DFT results

When Li2PtO2 (Immm) (temperature: 300) is calculated with Boltzmann equation in the hybrid HSE06, the HSE06-BTE ⟨κ_l⟩ at 300 K is 14.71 W/m-K, the lowest principal lattice thermal conductivity (LTC) at 300 K from an HSE06 phonon BTE calculation is 7.43 W/m-K, the lattice thermal conductivity anisotropy ratio κ_max/κ_min at 300 K (BTE, HSE06) is 3.64, the mode-averaged relative phonon linewidth ⟨Γ/ω⟩ (HSE06 + BTE, 300 K) is 3.52 % and the off-diagonal fraction κ_OD/κ_L at 300 K from phonon Boltzmann transport at the HSE06 level is 2.02 %. When iridarsenite (As2Ir) (#14) (temperature: 300) is calculated with Boltzmann equation in the hybrid HSE06, the HSE06-BTE ⟨κ_l⟩ at 300 K is 37.79 W/m-K, the lowest principal lattice thermal conductivity (LTC) at 300 K from an HSE06 phonon BTE calculation is 34.78 W/m-K, the lattice thermal conductivity anisotropy ratio κ_max/κ_min at 300 K (BTE, HSE06) is 1.14, the mode-averaged relative phonon linewidth ⟨Γ/ω⟩ (HSE06 + BTE, 300 K) is 0.19 % and the off-diagonal fraction κ_OD/κ_L at 300 K from phonon Boltzmann transport at the HSE06 level is 0.21 %. When GaO6Y3 (#36) (temperature: 300) is calculated with Boltzmann equation in the hybrid HSE06, the HSE06-BTE ⟨κ_l⟩ at 300 K is 4.78 W/m-K, the lowest principal lattice thermal conductivity (LTC) at 300 K from an HSE06 phonon BTE calculation is 3.50 W/m-K, the lattice thermal conductivity anisotropy ratio κ_max/κ_min at 300 K (BTE, HSE06) is 1.76, the mode-averaged relative phonon linewidth ⟨Γ/ω⟩ (HSE06 + BTE, 300 K) is 2.01 % and the off-diagonal fraction κ_OD/κ_L at 300 K from phonon Boltzmann transport at the HSE06 level is 9.63 %. We ran Boltzmann equation in the hybrid HSE06 on ordered Mg0.5Zn0.5O (#156) (temperature: 300) and found that its HSE06-BTE ⟨κ_l⟩ at 300 K is 49.58 W/m-K, its lowest principal lattice thermal conductivity (LTC) at 300 K from an HSE06 phonon BTE calculation is 38.19 W/m-K, its lattice thermal conductivity anisotropy ratio κ_max/κ_min at 300 K (BTE, HSE06) is 1.45, its mode-averaged relative phonon linewidth ⟨Γ/ω⟩ (HSE06 + BTE, 300 K) is 0.83 % and its off-diagonal fraction κ_OD/κ_L at 300 K from phonon Boltzmann transport at the HSE06 level is 0.22 %. We ran Boltzmann equation in the hybrid HSE06 on AuRbS2Zn (#67) (temperature: 300) and found that its HSE06-BTE ⟨κ_l⟩ at 300 K is 0.72 W/m-K, its lowest principal lattice thermal conductivity (LTC) at 300 K from an HSE06 phonon BTE calculation is 0.31 W/m-K, its lattice thermal conductivity anisotropy ratio κ_max/κ_min at 300 K (BTE, HSE06) is 3.40, its mode-averaged relative phonon linewidth ⟨Γ/ω⟩ (HSE06 + BTE, 300 K) is 6.27 % and its off-diagonal fraction κ_OD/κ_L at 300 K from phonon Boltzmann transport at the HSE06 level is 16.23 %. When alpha-GaN (temperature: 300) is calculated with Boltzmann equation in the hybrid HSE06, the HSE06-BTE ⟨κ_l⟩ at 300 K is 235.04 W/m-K, the lowest principal lattice thermal conductivity (LTC) at 300 K from an HSE06 phonon BTE calculation is 231.75 W/m-K, the lattice thermal conductivity anisotropy ratio κ_max/κ_min at 300 K (BTE, HSE06) is 1.02, the mode-averaged relative phonon linewidth ⟨Γ/ω⟩ (HSE06 + BTE, 300 K) is 0.20 % and the off-diagonal fraction κ_OD/κ_L at 300 K from phonon Boltzmann transport at the HSE06 level is 0.00 %. As measured, it has a thermal conductivity of 2.3 W/(cm K), or 230 W/(m K) (bulk). When GaO3Si (#162) (temperature: 300) is calculated with Boltzmann equation in the hybrid HSE06, the HSE06-BTE ⟨κ_l⟩ at 300 K is 27.81 W/m-K, the lowest principal lattice thermal conductivity (LTC) at 300 K from an HSE06 phonon BTE calculation is 27.60 W/m-K, the lattice thermal conductivity anisotropy ratio κ_max/κ_min at 300 K (BTE, HSE06) is 1.02, the mode-averaged relative phonon linewidth ⟨Γ/ω⟩ (HSE06 + BTE, 300 K) is 1.18 % and the off-diagonal fraction κ_OD/κ_L at 300 K from phonon Boltzmann transport at the HSE06 level is 1.45 %. We ran Boltzmann equation in the hybrid HSE06 on Al4As2O9 (#55) (temperature: 300) and found that its HSE06-BTE ⟨κ_l⟩ at 300 K is 16.15 W/m-K, its lowest principal lattice thermal conductivity (LTC) at 300 K from an HSE06 phonon BTE calculation is 12.27 W/m-K, its lattice thermal conductivity anisotropy ratio κ_max/κ_min at 300 K (BTE, HSE06) is 1.68, its mode-averaged relative phonon linewidth ⟨Γ/ω⟩ (HSE06 + BTE, 300 K) is 0.84 % and its off-diagonal fraction κ_OD/κ_L at 300 K from phonon Boltzmann transport at the HSE06 level is 3.28 %. When AlCdInS4 (#82) (temperature: 300) is calculated with Boltzmann equation in the hybrid HSE06, the HSE06-BTE ⟨κ_l⟩ at 300 K is 7.22 W/m-K, the lowest principal lattice thermal conductivity (LTC) at 300 K from an HSE06 phonon BTE calculation is 6.90 W/m-K, the lattice thermal conductivity anisotropy ratio κ_max/κ_min at 300 K (BTE, HSE06) is 1.14 and the mode-averaged relative phonon linewidth ⟨Γ/ω⟩ (HSE06 + BTE, 300 K) is 1.43 %. When ordered Hg0.5Cd0.5Te (#115) (temperature: 300) is calculated with Boltzmann equation in the hybrid HSE06, the HSE06-BTE ⟨κ_l⟩ at 300 K is 1.64 W/m-K, the lowest principal lattice thermal conductivity (LTC) at 300 K from an HSE06 phonon BTE calculation is 1.47 W/m-K, the lattice thermal conductivity anisotropy ratio κ_max/κ_min at 300 K (BTE, HSE06) is 1.17 and the mode-averaged relative phonon linewidth ⟨Γ/ω⟩ (HSE06 + BTE, 300 K) is 4.90 %. We ran Boltzmann equation in the hybrid HSE06 on Mg2InPN4 (Pmn21) (temperature: 300) and found that its HSE06-BTE ⟨κ_l⟩ at 300 K is 31.03 W/m-K, its lowest principal lattice thermal conductivity (LTC) at 300 K from an HSE06 phonon BTE calculation is 25.86 W/m-K, its lattice thermal conductivity anisotropy ratio κ_max/κ_min at 300 K (BTE, HSE06) is 1.34, its mode-averaged relative phonon linewidth ⟨Γ/ω⟩ (HSE06 + BTE, 300 K) is 0.57 % and its off-diagonal fraction κ_OD/κ_L at 300 K from phonon Boltzmann transport at the HSE06 level is 0.57 %. When LaMoO4 (#14) (temperature: 300, grain: 20) is calculated with Boltzmann equation in the hybrid HSE06, the HSE06-BTE ⟨κ_l⟩ at 300 K is 2.08 W/m-K, the lowest principal lattice thermal conductivity (LTC) at 300 K from an HSE06 phonon BTE calculation is 1.89 W/m-K, the lattice thermal conductivity anisotropy ratio κ_max/κ_min at 300 K (BTE, HSE06) is 1.28, the mode-averaged relative phonon linewidth ⟨Γ/ω⟩ (HSE06 + BTE, 300 K) is 3.22 %, the off-diagonal fraction κ_OD/κ_L at 300 K from phonon Boltzmann transport at the HSE06 level is 21.54 % and the HSE06 mean lattice thermal conductivity κ_lat at 300 K including boundary scattering in 20 nm grains is 1.55 W/m-K. We ran Boltzmann equation in the hybrid HSE06 on MgO3V (#63) (temperature: 300) (remark: without scattering by spins) and found that its HSE06-BTE ⟨κ_l⟩ at 300 K is 15.21 W/m-K, its lowest principal lattice thermal conductivity (LTC) at 300 K from an HSE06 phonon BTE calculation is 12.79 W/m-K and its lattice thermal conductivity anisotropy ratio κ_max/κ_min at 300 K (BTE, HSE06) is 1.31. When Cu2MoO5 (#12) (temperature: 300) is calculated with Boltzmann equation in the hybrid HSE06 (remark: without scattering by spins), the HSE06-BTE ⟨κ_l⟩ at 300 K is 1.59 W/m-K, the lowest principal lattice thermal conductivity (LTC) at 300 K from an HSE06 phonon BTE calculation is 0.87 W/m-K and the lattice thermal conductivity anisotropy ratio κ_max/κ_min at 300 K (BTE, HSE06) is 3.14. We ran Boltzmann equation in the hybrid HSE06 on Ruddlesden-Popper O4Sr2Ti (temperature: 300) and found that its HSE06-BTE ⟨κ_l⟩ at 300 K is 5.73 W/m-K, its lowest principal lattice thermal conductivity (LTC) at 300 K from an HSE06 phonon BTE calculation is 4.67 W/m-K, its lattice thermal conductivity anisotropy ratio κ_max/κ_min at 300 K (BTE, HSE06) is 1.34, its mode-averaged relative phonon linewidth ⟨Γ/ω⟩ (HSE06 + BTE, 300 K) is 3.89 % and its off-diagonal fraction κ_OD/κ_L at 300 K from phonon Boltzmann transport at the HSE06 level is 9.16 %. Measurements on O4Sr2Ti (I4/mmm) find a thermal conductivity of 2.9 W/(m K) (film, 200 nm, along c, 295 K, time-domain thermoreflectance). We ran Boltzmann equation in the hybrid HSE06 on gamma-GeSe4Sr2 (temperature: 300) and found that its HSE06-BTE ⟨κ_l⟩ at 300 K is 0.38 W/m-K, its lowest principal lattice thermal conductivity (LTC) at 300 K from an HSE06 phonon BTE calculation is 0.33 W/m-K, its lattice thermal conductivity anisotropy ratio κ_max/κ_min at 300 K (BTE, HSE06) is 1.35, its mode-averaged relative phonon linewidth ⟨Γ/ω⟩ (HSE06 + BTE, 300 K) is 7.39 % and its off-diagonal fraction κ_OD/κ_L at 300 K from phonon Boltzmann transport at the HSE06 level is 49.22 %.